First-principles data

Formula; Space group; experimental value; Method; Remark; Result
thallous fluoride-I; P4/nmm, tetragonal; "TlF (Pbcm): cohesive energy 582 kJ/mol (heats of formation); TlF (α): density 8.36 g/cm³"; r²SCAN; -; "crystal density 8.60 g/cm^3; signed distance to the hull of all other phases (positive above) -220 meV/atom; cohesive energy of the solid 3.36 eV per atom"
monoclinic MgYb2F6; P21/c, monoclinic; -; r²SCAN; -; average volume per atom 12.8 Å3/atom
monoclinic Ga2SnGeO8B2; P21/m, monoclinic; -; HSE; -; calculated lowest direct bandgap 4.22 eV
Ti4Mo3Zn; P4mm; -; r²SCAN; -; "crystal density 7.09 g/cm^3; cohesive energy of the solid 4.77 eV per atom; density of states at the Fermi level 0.913 per eV per atom"
rhombohedral Cu3K3P2; R-3m, rhombohedral; -; r2SCAN+rVV10; -; "dn_avg/dP 44.56 10⁻³ per GPa; largest stress-optical coefficient 103.8 per TPa; max. AOFM for longitudinal acoustic waves 188.88 10⁻¹⁵ s³/kg; highest value of the Brillouin figure n⁷p²/(ρv) 1784.7 10⁻⁹ m² s/kg"
monoclinic Pb2Li2O5; C2/m, monoclinic; -; r²SCAN; -; calculated band-gap energy 1.27 eV
tetragonal PdLi2H2; I4/mmm, tetragonal; -; r²SCAN; -; "intrinsic (phonon-limited) resistivity along the easy transport direction at 300 K 7.42 micro-ohm cm; maximum-to-minimum directional resistivity ratio 18.30; ρph(77 K) from Ziman's formula with r2SCAN 0.79 micro-ohm cm; temperature coefficient of the phonon-limited resistivity at 300 K in r2SCAN 0.559 % per K; r2SCAN Drude scattering time τ at 300 K 42.7 fs; r2SCAN plasma frequency 3.25 eV"
tetragonal SnHg2Dy2; P4/mbm, tetragonal; -; GGA-PBEsol; 4f moments left out; magnetic moment per atom 0.00 μB per atom
tetragonal Bi2ZnBa; I4/mmm, tetragonal; -; r2SCAN+rVV10; -; E_form -0.62 eV per atom
rhombohedral IrAg2I6; R-3, rhombohedral; -; r2SCAN+rVV10; -; E_form -0.19 eV per atom
orthorhombic CuLaSrS3; Pnma, orthorhombic; CuLaSrS3 (alloy, Pnma): band gap 1.86 eV (diffuse reflectance); HSE; -; calculated band-gap energy 2.03 eV
PtCdIn; P42/mmc; -; r²SCAN; -; calculated band-gap energy 0.00 eV